compound	space group	case	functional	remark	result	expt.
α-RbN3	I4/mcm	-	GGA-PBEsol	-	computed widest gap near the Fermi level 4.208 eV; computed gap between filled and empty levels 4.208 eV	-
Ge2 S1 Sn4 Te5	P3m1	-	HSE12s	-	computed widest gap near the Fermi level 0.391 eV; computed gap between filled and empty levels 0.391 eV	-
orthorhombic germanium selenide	-	substitutional Fe on the Ge site, 1 out of 16	evGW0@r2SCAN	-	computed widest gap near the Fermi level 1.280 eV; computed gap between filled and empty levels 1.280 eV	undoped GeSe (orthorhombic, Pnma): band gap 1.16 eV
Fe1 Na1 O8 S2	C2/m	substitutional Mn on the Fe site, 1 out of 4	HSE	not the ground state	computed widest gap near the Fermi level 2.734 eV; computed gap between filled and empty levels 2.734 eV; net spin moment of the cell 19 μB; largest spin moment on one atom 4.218 μB	-
lead germanate (Pb<sub>5</sub>Ge<sub>3</sub>O<sub>11</sub>)	P3	substitutional Bi on the Pb site (site 7 of 9), 1 out of 15	HSE	-	computed widest gap near the Fermi level 2.939 eV; computed gap between filled and empty levels 0.000 eV	undoped Pb5Ge3O11 (P3): band gap 3.2 eV (single crystal, approximate)
InGa4Al2As7	R3m	-	PBEsol+D3	-	computed widest gap near the Fermi level 0.269 eV; computed gap between filled and empty levels 0.269 eV	-
NaMoTl2F6	Fm-3m	Ge substituting for Tl, 1 in 8	HSE	doubtful: the moment doesn't fit the electron count, so bands are partly filled on this k-mesh	computed widest gap near the Fermi level 2.631 eV; computed gap between filled and empty levels 0.000 eV; net spin moment of the cell 12 μB; largest spin moment on one atom 1.972 μB	-
Cs4 F3 H1	Pm-3m	-	HSE	-	computed widest gap near the Fermi level 3.952 eV; computed gap between filled and empty levels 3.952 eV	-
Al1 In4 N6 Sc1	C2	neutral missing N atom (next to 1 Al and 3 In), 36-site supercell	GGA-PBEsol	-	computed widest gap near the Fermi level 1.321 eV; computed gap between filled and empty levels 0.000 eV	-
copper cadmium tin sulfide (Cu<sub>2</sub>CdSnS<sub>4</sub>)	Pmn2<sub>1</sub>	substitutional Br on the S site (site 1 of 3), 1 out of 16	HISS	doubtful	computed widest gap near the Fermi level 0.810 eV	undoped Cu2CdSnS4 (tetragonal, I-42m): band gap 1.39 eV
Sr2InTaO6	C2/m	-	GGA-PBEsol	-	computed widest gap near the Fermi level 3.972 eV; computed gap between filled and empty levels 3.972 eV	Sr2InTaO6 (P21/c): band gap 3.84 eV (powder, diffuse reflectance)
gallium(II) sulfide (GaS)	R-3m	substitutional Si on the S site, 1 out of 14	TASK	-	computed widest gap near the Fermi level 1.387 eV; computed gap between filled and empty levels 0.781 eV	GaS (3-layer polytype, R-3m): band gap 2.55 eV (film, room-temperature photoluminescence)
aluminate sodalite Cd<sub>4</sub>Al<sub>6</sub>O<sub>12</sub>Te	-	neutral Al-on-Cd antisite, 46-site supercell	SOGGA	-	computed widest gap near the Fermi level 2.274 eV; computed gap between filled and empty levels 0.000 eV	-
ordered Hf<sub>0.5</sub>Zr<sub>0.25</sub>Ti<sub>0.25</sub>Se<sub>2</sub>	P1	neutral missing Se atom (site 8 of 8), 24-site supercell	HSE06+D3(BJ)	-	computed widest gap near the Fermi level 0.456 eV; computed gap between filled and empty levels 0.021 eV	-
Ag1 Cu2 P1 S4	Pmn2<sub>1</sub>	substitutional Fe on the P site, 1 out of 4	r²SCAN	-	computed widest gap near the Fermi level 0.480 eV; computed gap between filled and empty levels 0.000 eV	-
Cu3 O8 P2	R3	substitutional Sn on the P site (site 1 of 2), 1 out of 4	HSE	not the ground state; doubtful	computed widest gap near the Fermi level 2.457 eV	-